Simulation summary

| Compound | Space group | Case | Method | Remark | Result | experiment |
|---|---|---|---|---|---|---|
| Nb6V3O11 | P1 | - | r²SCAN+U | - | shear modulus 91 GPa; Young's modulus 231 GPa | - |
| half-Heusler MgCuSn | - | - | r²SCAN+rVV10 | - | volume 19.4 Å³/atom | volume = 20.09 Å³/atom (diffraction) |
| Cs2InGaTe4 | C2/c | - | HSE06 | - | calculated least direct gap 2.25 eV | - |
| Ti2N2BrF | P4mm | - | r²SCAN+rVV10 | - | density 3.49 g/cm³; cohesive energy 5.66 eV/atom | - |
| MgAlB4 | Immm | (013) surface | r2SCAN | - | surface energy 2.07 J/m2 | - |
| MgNiO2 | R-3m | temperature: 300 | r²SCAN+U | without scattering by spins | lattice thermal conductivity in its best direction at 300 K by the Boltzmann equation in r2SCAN+U 26.81 W/(m K); mean lattice thermal conductivity with one isotope of each element at 300 K by the Boltzmann equation in r2SCAN+U 26.67 W/(m K); lattice thermal conductivity along a at 300 K by the Boltzmann equation in r2SCAN+U 26.81 W/(m K); lattice thermal conductivity along b at 300 K by the Boltzmann equation in r2SCAN+U 26.81 W/(m K); lattice thermal conductivity along c at 300 K by the Boltzmann equation in r2SCAN+U 21.80 W/(m K) | - |
| ZrTe | P-6m2 | - | Boltzmann transport at a constant relaxation time (r²SCAN's bands fitted to HSE06's, with spin-orbit coupling) | - | complexity factor with 10²⁰ holes per cm³ at 600 K 3.0 | - |
| Ba2Sr3P3H(001) surface | C2/m | - | r2SCAN | - | ionization energy 2.64 eV | - |
| MoAsSe2 | P3 | - | r²SCAN+rVV10 | - | density 5.95 g/cm³; energy above competing phases 35 meV/atom; cohesive energy 4.15 eV/atom | - |
| LiB | R-3m | - | r2SCAN | - | calculated band gap 0.00 eV | - |
| InGeAsSe | R3m | - | r²SCAN+rVV10 | - | volume 26.7 Å³/atom | - |
| YScSe2 | Fd-3m | - | r2SCAN | - | bulk modulus 86 GPa | - |
| Sr3MnV2O8 | P21 | - | r²SCAN+U | - | formation energy -2.81 eV/atom | - |
| TiB4 | Immm | - | r2SCAN | - | width of the hyperbolic range of photon energy 0.00 eV; chroma C* 1; lightness L* 74; redness a* 0.00; yellowness b* 0.0; least plasma energy over polarisations 3.58 eV | - |
| K3HTe | Pm-3m | - | r2SCAN | - | bulk modulus 17 GPa | - |
| Ag2HfO3(11-20) surface | R3c | - | r2SCAN | - | surface energy 0.72 J/m2 | - |
| TmOI | P4/nmm | - | HSE06 | 4f levels left out | calculated band gap 4.27 eV | - |
| BaPt4Si6P6 | R-3 | - | r²SCAN+rVV10 | - | volume 16.7 Å³/atom | - |
| GdCo2 | Fd-3m | - | r2SCAN | - | mean linear thermal expansion at 300 K in the full quasi-harmonic approximation by r2SCAN 16.8 10⁻⁶/K; share of the positive part of the expansion at 300 K that modes with a negative Grüneisen parameter cancel, by r2SCAN 0.00 % | - |
| Mg4Se3S(01-18) surface | R-3m | - | r²SCAN+rVV10 | - | ionization energy 5.48 eV | - |
| BaCu6O4 | Pnna | - | r²SCAN+U | - | calculated least direct gap 1.76 eV; calculated band gap with spin-orbit coupling 1.71 eV | - |
| NiS2 | P-3m1 | - | r²SCAN+rVV10 | - | formation energy -0.35 eV/atom | NiS2 (phase not stated): formation enthalpy = -140 kJ/mol, or -0.49 eV/atom (298 K, from rhombic sulfur) |
| PON | P2_12_12_1 | - | GW (G0W0@r²SCAN) | - | calculated band gap 8.02 eV | - |
| Sc3Zr2N5 | C2/m | spin-orbit: if heavy | phonons alone in r²SCAN, at 300 K | - | phonon-limited resistivity at 300 K in r2SCAN, with any correction for spin-orbit coupling 12.31 μΩ cm; mean free path of electrons at 300 K in r2SCAN, with any correction for spin-orbit coupling 10.7 nm | - |